Simulation summary

When VWS2Te2 (P3m1, #156) is calculated with r2SCAN+rVV10, the formation energy is -0.6 eV/atom.
When InGa5Al2Sb8 (R3m, #160) is calculated with GGA-PBEsol, the formation energy is -0.1 eV/atom.
We ran GGA-PBEsol on Zr2RuRh (Fm-3m, #225) and found that its formation energy is -0.7 eV/atom.
We ran HSE on ScCuZnAl (F-43m, #216) (remark: without LO-TO splitting) and found that its ω_max(Γ) is 266 cm^-1.
We ran r²SCAN on WC-type NbN (P-6m2) (at 7.5 GPa) and found that its mean atomic volume is 11 Å^3/atom. As measured, NbN (P-6m2) at ambient pressure has a volume of 10.44 Å³/atom (diffraction).
When La2AlInO6 (P21/c, #14) is calculated with GGA-PBEsol, the lowest optical phonon frequency at Γ (imaginary shown as negative) is 86.52 cm^-1, the average electronic part of the relative permittivity is 4.784 and the polarization-averaged long-wavelength refractive index is 2.187.
When MgZn2SeTe2 (Imm2, #44) is calculated with PET-OMAD-S+D3(BJ) (machine-learned potential), the formation energy is -0.6 eV/atom.
When wurtzite GaP (P63mc, #186) (+1.5% biaxial strain parallel to (10-10), zero out-of-plane strain) is calculated with HSE, the calculated smallest valence-to-conduction band gap at the same k-point is 2.115 eV. When GaP (wurtzite, P63mc) is measured, the band gap is 2.13 eV (nanostructure, 4 K).
We ran PET-OMat-S (machine-learned potential) on La3ZnN3 (P4/mmm, #123) and found that its Voigt–Reuss–Hill shear modulus is 58.59 GPa, its Young's modulus (Voigt–Reuss–Hill average) is 148.7 GPa, its elastic stiffness coefficient c11 is 178.5 GPa, its elastic stiffness coefficient c12 is 80.12 GPa, its elastic stiffness coefficient c13 is 64.65 GPa and its elastic stiffness coefficient c33 is 188.7 GPa.
When CaCuO2 (P4/mmm, #123) ((100) in-plane biaxial strain of +1%) is calculated with r²SCAN, the calculated band gap Eg is 0.0 eV. Measurements on unstrained CaCuO2 (P4/mmm) find a band gap of 1.5 eV.
When Mg3Pb4S7 (R-3m, #166) (ε = +2.25% along [0001], all other strain components zero) is calculated with r²SCAN, the lowest optical phonon frequency at Γ (imaginary shown as negative) is 28.37 cm^-1.
When TaMoW2 (Fm-3m, #225) is calculated with r²SCAN (remark: without LO-TO splitting), the ω_max(Γ) is 226 cm^-1.
We ran LAK on orthorhombic NiGe (Pnma, #62) ((001) in-plane biaxial strain of -1%) and found that its electronic DOS in a window of about ±0.2 eV centered on the Fermi energy is 0.310 states/eV per atom.
When MgHg2ZnS4 (I-42m, #121) is calculated with GGA-PBEsol (remark: doubtful), the static dielectric constant κ is 13.
We ran r²SCAN on FrCsAgTlCl6 (F-43m, #216) (remark: doubtful: the gap is so narrow that the bands may be crossed or inverted) and found that its calculated smallest valence-to-conduction band gap at the same k-point is 0.082 eV.
We ran HSE on ZrV2Mo3 (Cmmm, #65) (using the TiV2Mo3 cell parameters) and found that its calculated band gap Eg is 0.0 eV.
We ran r²SCAN on ordered ZnSe0.8Te0.2 (I-4m2, #119) ((100) in-plane biaxial strain of +2%) and found that its mean atomic volume is 24 Å^3/atom.
We ran GFN1-xTB (tight binding) on InGaAlBAs4 (I-4, #82) (remark: without LO-TO splitting) and found that its ω_max(Γ) is 541 cm^-1.
When GaAl5N5As (Cm, #8) is calculated with GGA-PBEsol, the mean atomic volume is 12 Å^3/atom.
We ran vdW-DF3-opt1 on LaRhPdAu (Pmmm, #47) and found that its mean atomic volume is 19 Å^3/atom.
When BaPd2Ga (R-3m, #166) is calculated with PBEsol+DMFT, the largest persistent d-electron local moment in the paramagnet is 0.009 μB, the maximum equal-time d-shell moment is 0.599 μB and the effective mass enhancement is 1.006.
We ran GGA-PBEsol on NbW2 (Fd-3m, #227) and found that its electronic DOS in a window of about ±0.2 eV centered on the Fermi energy is 1.152 states/eV per atom, its Drude plasma energy ħω_p averaged over directions is 3.584 eV and its ⟨ρλ⟩ (orientational average) is 10.44 10⁻¹⁶ Ω m².
We ran GGA-PBEsol on BaCaIr2Ge6 (Amm2, #38) (at a pressure of 9 GPa) and found that its electronic DOS in a window of about ±0.2 eV centered on the Fermi energy is 0.346 states/eV per atom.
We ran r²SCAN on Al3B2P3Sb2 (R3m, #160) and found that its formation energy is -0.1 eV/atom.
We ran r²SCAN on Sc2ZnGeO6 (R3, #146) (+1.8% [11-20]/[1-100] shear strain) and found that its lowest optical phonon frequency at Γ (imaginary shown as negative) is 105.1 cm^-1, its average electronic part of the relative permittivity is 4.279 and its polarization-averaged long-wavelength refractive index is 2.069.
When Ta2TiVN4 (P4mm, #99) is calculated with MACE-MPA-0 (machine-learned potential), the lowest optical phonon frequency at Γ (imaginary shown as negative) is 70.50 cm^-1.
When Hf2SeS (Imma) is calculated with r²SCAN (remark: without LO-TO splitting), the ω_max(Γ) is 307 cm^-1.
We ran HISS+SOC on BaSeO4 (I41/amd) and found that its calculated band gap Eg is 7.0 eV.
We ran LDA on RbCdSbF6 (P312) and found that its mean atomic volume is 19 Å^3/atom.
We ran r²SCAN on Cu2P (Fm-3m) and found that its lowest optical phonon frequency at Γ (imaginary shown as negative) is 149.2 cm^-1, its electron-phonon coupling strength λ is 0.296 and its electronic mean free path at T = 300 K is 11.70 nm.
We ran r²SCAN on GeSi5 (P2/m, #10) and found that its Voigt–Reuss–Hill shear modulus is 67.61 GPa, its Young's modulus (Voigt–Reuss–Hill average) is 163.4 GPa, its VRH Poisson's ratio is 0.209, its Vickers hardness predicted by an empirical model is 10.21 GPa and its polycrystalline longitudinal sound velocity is 7.992 km s⁻¹.
When CaPbTi2O6 (Amm2, #38) is calculated with r²SCAN (remark: doubtful: two programs disagree under PBEsol), the mean linear expansion coefficient α at 300 K is 4.066 ppm/°C and the Grüneisen constant γ at 300 K is 0.269.